r²SCAN+rVV10 predicts that Cs3TlBi2 in Ibam has a hydrostatic pressure coefficient of the energy gap of 162 meV/GPa, a calculated slope of E_g versus the natural logarithm of volume of -1.64 eV, a calculated logarithmic volume derivative of the minimum direct bandgap of -1.58 eV and a modulus of hydrostatic compression of 10.1 GPa.

r2SCAN gives TlCeP2S6 in P2_1/c a hydrostatic pressure coefficient of the energy gap of -6.9 meV/GPa, a calculated slope of E_g versus the natural logarithm of volume of 0.18 eV, a calculated logarithmic volume derivative of the minimum direct bandgap of 0.17 eV, a volume dependence of the magnetic moment, ∂ln m/∂ln V of 0.04 and a modulus of hydrostatic compression of 25.5 GPa.

r²SCAN+U predicts that In3V2F9 in R-3c has a hydrostatic pressure coefficient of the energy gap of -7.4 meV/GPa, a calculated slope of E_g versus the natural logarithm of volume of 0.09 eV, a calculated logarithmic volume derivative of the minimum direct bandgap of 0.06 eV, a volume dependence of the magnetic moment, ∂ln m/∂ln V of -0.01 and a modulus of hydrostatic compression of 12.8 GPa.

r2SCAN gives Sm2Cu(SO4)2(TeO3)2 in P-1 (remark: 4f levels left out; 4f moments left out) a hydrostatic pressure coefficient of the energy gap of 38.8 meV/GPa, a calculated slope of E_g versus the natural logarithm of volume of -2.08 eV, a calculated logarithmic volume derivative of the minimum direct bandgap of -2.11 eV, a volume dependence of the magnetic moment, ∂ln m/∂ln V of -0.06 and a modulus of hydrostatic compression of 53.6 GPa.

r2SCAN gives Ba2SnF8 in C2/m a hydrostatic pressure coefficient of the energy gap of 12.1 meV/GPa, a calculated slope of E_g versus the natural logarithm of volume of -0.59 eV, a calculated logarithmic volume derivative of the minimum direct bandgap of -0.63 eV and a modulus of hydrostatic compression of 48.6 GPa.

r2SCAN predicts that strontium magnesium diphosphate in P2_1/c has a hydrostatic pressure coefficient of the energy gap of 65.0 meV/GPa, a calculated slope of E_g versus the natural logarithm of volume of -4.32 eV, a calculated logarithmic volume derivative of the minimum direct bandgap of -4.32 eV and a modulus of hydrostatic compression of 66.6 GPa.

r²SCAN+rVV10 predicts that C9H15NO2 in P1 has a hydrostatic pressure coefficient of the energy gap of -69.9 meV/GPa, a calculated slope of E_g versus the natural logarithm of volume of 0.81 eV, a calculated logarithmic volume derivative of the minimum direct bandgap of 0.78 eV and a modulus of hydrostatic compression of 11.5 GPa.

r2SCAN predicts that calcium molybdenum oxide in C2/m has a hydrostatic pressure coefficient of the energy gap of 3.5 meV/GPa, a calculated slope of E_g versus the natural logarithm of volume of -0.23 eV, a calculated logarithmic volume derivative of the minimum direct bandgap of -0.23 eV and a modulus of hydrostatic compression of 65.1 GPa. Experimentally, CaMoO4 (I41/a) has a bulk modulus of 82 GPa (high-pressure X-ray diffraction).

r²SCAN+U gives 15R-barium manganese trioxide a hydrostatic pressure coefficient of the energy gap of 31.3 meV/GPa, a calculated slope of E_g versus the natural logarithm of volume of -3.37 eV, a calculated logarithmic volume derivative of the minimum direct bandgap of -2.81 eV, a volume dependence of the magnetic moment, ∂ln m/∂ln V of 0.37 and a modulus of hydrostatic compression of 108 GPa.

r²SCAN+rVV10 gives alpha-germanium(II) telluride a hydrostatic pressure coefficient of the energy gap of -72.9 meV/GPa, a calculated slope of E_g versus the natural logarithm of volume of 2.59 eV, a calculated logarithmic volume derivative of the minimum direct bandgap of 4.23 eV and a modulus of hydrostatic compression of 35.6 GPa. Measurements on GeTe (R3m) find a bulk modulus of 49.9 GPa.

r²SCAN+U predicts that MgCrP2O7 in C2 has a hydrostatic pressure coefficient of the energy gap of -10.6 meV/GPa, a calculated slope of E_g versus the natural logarithm of volume of 1.21 eV, a calculated logarithmic volume derivative of the minimum direct bandgap of 1.17 eV, a volume dependence of the magnetic moment, ∂ln m/∂ln V of 0.06 and a modulus of hydrostatic compression of 114 GPa.

r2SCAN gives Zn2(O2)(SeO4)2 in P2_1/c a hydrostatic pressure coefficient of the energy gap of -23.9 meV/GPa, a calculated slope of E_g versus the natural logarithm of volume of 0.49 eV, a calculated logarithmic volume derivative of the minimum direct bandgap of -0.36 eV, a volume dependence of the magnetic moment, ∂ln m/∂ln V of 0.00 and a modulus of hydrostatic compression of 20.5 GPa.

r²SCAN+U gives Ba2V3O8(OH) in P21/m a hydrostatic pressure coefficient of the energy gap of -5.4 meV/GPa, a calculated slope of E_g versus the natural logarithm of volume of 0.44 eV, a calculated logarithmic volume derivative of the minimum direct bandgap of 0.35 eV, a volume dependence of the magnetic moment, ∂ln m/∂ln V of 0.17 and a modulus of hydrostatic compression of 81.3 GPa.

r²SCAN+U gives MgFeF4 in Cmmm a hydrostatic pressure coefficient of the energy gap of 16.9 meV/GPa, a calculated slope of E_g versus the natural logarithm of volume of -1.83 eV, a calculated logarithmic volume derivative of the minimum direct bandgap of 0.73 eV, a volume dependence of the magnetic moment, ∂ln m/∂ln V of 0.00 and a modulus of hydrostatic compression of 108 GPa.

r²SCAN+rVV10 gives BiTeSe in C2/m a hydrostatic pressure coefficient of the energy gap of -325 meV/GPa, a calculated slope of E_g versus the natural logarithm of volume of 7.84 eV, a calculated logarithmic volume derivative of the minimum direct bandgap of 7.99 eV and a modulus of hydrostatic compression of 24.1 GPa.

r2SCAN gives CaPdF5 in C2/c a hydrostatic pressure coefficient of the energy gap of -22.4 meV/GPa, a calculated slope of E_g versus the natural logarithm of volume of 1.69 eV, a calculated logarithmic volume derivative of the minimum direct bandgap of 1.13 eV, a volume dependence of the magnetic moment, ∂ln m/∂ln V of 0.45 and a modulus of hydrostatic compression of 75.5 GPa.

r2SCAN gives pyrochlore ytterbium stannate a hydrostatic pressure coefficient of the energy gap of 5.8 meV/GPa, a calculated slope of E_g versus the natural logarithm of volume of -1.08 eV, a calculated logarithmic volume derivative of the minimum direct bandgap of -1.08 eV, a volume dependence of the magnetic moment, ∂ln m/∂ln V of 0.04 and a modulus of hydrostatic compression of 186 GPa. Experiment gives Yb2Sn2O7 (Fd-3m) a bulk modulus of 192 GPa (polycrystal, ultrasonic resonance).

r2SCAN predicts that Th2N2Te in I4/mmm has a hydrostatic pressure coefficient of the energy gap of -22.9 meV/GPa, a calculated slope of E_g versus the natural logarithm of volume of 1.85 eV, a calculated logarithmic volume derivative of the minimum direct bandgap of 1.85 eV and a modulus of hydrostatic compression of 81.0 GPa.

r²SCAN+U predicts that NASICON-type Na4Fe2(PO4)3 has a hydrostatic pressure coefficient of the energy gap of 1.8 meV/GPa, a calculated slope of E_g versus the natural logarithm of volume of -0.18 eV, a calculated logarithmic volume derivative of the minimum direct bandgap of -0.18 eV, a volume dependence of the magnetic moment, ∂ln m/∂ln V of 0.01 and a modulus of hydrostatic compression of 96.5 GPa.

r²SCAN+rVV10 gives Ba2SrAl2As4 in C2/m a hydrostatic pressure coefficient of the energy gap of -48.9 meV/GPa, a calculated slope of E_g versus the natural logarithm of volume of 2.09 eV, a calculated logarithmic volume derivative of the minimum direct bandgap of 1.96 eV and a modulus of hydrostatic compression of 42.7 GPa.

r²SCAN+rVV10 gives K6CaI8 in Fm-3m a hydrostatic pressure coefficient of the energy gap of 193 meV/GPa, a calculated slope of E_g versus the natural logarithm of volume of -2.32 eV, a calculated logarithmic volume derivative of the minimum direct bandgap of -2.32 eV and a modulus of hydrostatic compression of 12.1 GPa.

r²SCAN+rVV10 predicts that TlYIn2Br6 in R3 has a hydrostatic pressure coefficient of the energy gap of -486 meV/GPa, a calculated slope of E_g versus the natural logarithm of volume of 4.18 eV, a calculated logarithmic volume derivative of the minimum direct bandgap of 3.23 eV and a modulus of hydrostatic compression of 8.6 GPa.

r²SCAN+rVV10 gives CaAgScTe3 in P21/m a hydrostatic pressure coefficient of the energy gap of -44.8 meV/GPa, a calculated slope of E_g versus the natural logarithm of volume of 1.96 eV, a calculated logarithmic volume derivative of the minimum direct bandgap of 1.38 eV and a modulus of hydrostatic compression of 43.8 GPa.

r²SCAN+rVV10 gives C8H9F8N4NiSb in P4/nmm a hydrostatic pressure coefficient of the energy gap of -125 meV/GPa, a calculated slope of E_g versus the natural logarithm of volume of 5.37 eV, a calculated logarithmic volume derivative of the minimum direct bandgap of 5.50 eV, a volume dependence of the magnetic moment, ∂ln m/∂ln V of -0.22 and a modulus of hydrostatic compression of 42.8 GPa.